crystal, space group, system, theory, result, measured
ordered CdS0.5Se0.5, P3m1, -, HSE06, theoretical smallest direct gap 1.759 eV, -
K4ZnAsP, R3m, "+3% uniaxial strain along [11-20], other dimensions held", PBE0@PBE, theoretical band gap 2.04 eV, -
ZrN, Fm-3m, using the NbN cell parameters, TPSS, density of states within about 0.2 eV of the Fermi level 0.292 states/eV per atom, -
Ag2TaNbO6, R-3, "[0001] axis strained by +2%, remaining dimensions unchanged", optB88-vdW, mean electron mass 0.46 m_e, -
Sb2Se2Te, R-3m, +1% biaxial strain in the (0001) plane, PET-OMAD-S+D3(BJ) (machine-learned potential), lowest optical phonon at the zone centre (negative if imaginary) 60.97 cm⁻¹, -
Ba2YTaO6, Fm-3m, -, HSE06@PBE, theoretical smallest direct gap 5.237 eV, "band gap = 4.6 eV (powder, diffuse reflectance)"
Sc2GeSiO7, Cm, -, HSE06, theoretical smallest direct gap 6.690 eV, -
CuAlI3Br, Cm, at 1.5 GPa, HSE03, theoretical smallest direct gap 1.619 eV, -